Simulation summary

Within HSE, tetragonal vanadium diantimonide (VSb₂) (I4/mcm) (lattice parameters set to FeSb₂ values) (remark: without LO-TO splitting) is found to have a highest Γ-point phonon frequency of 214 cm⁻¹.
tetragonal HfPtAg (I4mm) was studied in HISS (remark: without LO-TO splitting), where its highest Γ-point phonon frequency equals 189 cm⁻¹.
Mg2CdZn3Te6 (P3m1) (+1.6% biaxial strain in the (0001) plane) was studied in r²SCAN (remark: without LO-TO splitting), where its highest Γ-point phonon frequency equals 282 cm⁻¹.
Within GGA-PBEsol, tetragonal Al₂GeS (I-42d) (ε_biax = -1.5% in the (110) plane, all other strains zero) (remark: without LO-TO splitting) is found to have a highest Γ-point phonon frequency of 398 cm⁻¹.
trigonal GaAlNSb (P3m1) was studied in r²SCAN (remark: without LO-TO splitting), where its highest Γ-point phonon frequency equals 745 cm⁻¹.
trigonal Ga₂AlAsSb₂ (P3m1) (ε_[0001] = +1.5%, uniaxial) was studied in r²SCAN (remark: without LO-TO splitting), where its highest Γ-point phonon frequency equals 325 cm⁻¹.
Within GGA-PBEsol, tetragonal ordered Hf₀.₅Zr₀.₅Cu (P4mm) (remark: without LO-TO splitting) is found to have a highest Γ-point phonon frequency of 206 cm⁻¹.
trigonal carborundum (SiC) (P3m1) (biaxially strained by +3% in the (11-20) plane) was studied in BEEF-vdW (remark: without LO-TO splitting), where its highest Γ-point phonon frequency equals 851 cm⁻¹. In experiments on unstrained SiC (3-layer polytype, F-43m), the highest zone-centre phonon is 795 cm⁻¹ (Raman).
Within HSE06+D3(BJ), black elemental phosphorus (remark: without LO-TO splitting) is found to have a highest Γ-point phonon frequency of 494 cm⁻¹. In experiments on it, the highest zone-centre phonon is 467 cm⁻¹ (orthorhombic A17 black phosphorus, Raman).
Within r²SCAN, hexagonal ordered Sn₀.₂₅Si₀.₇₅ (P-6m2) (remark: without LO-TO splitting) is found to have a highest Γ-point phonon frequency of 467 cm⁻¹.
Within PET-OMat-S (machine-learned potential), orthorhombic ordered Sc₀.₈₇₅In₀.₁₂₅N (Cmmm) (remark: without LO-TO splitting) is found to have a highest Γ-point phonon frequency of 616 cm⁻¹.
Within r²SCAN, monoclinic Na₃In₂GaO₆ (C2/m) (remark: without LO-TO splitting) is found to have a highest Γ-point phonon frequency of 530 cm⁻¹.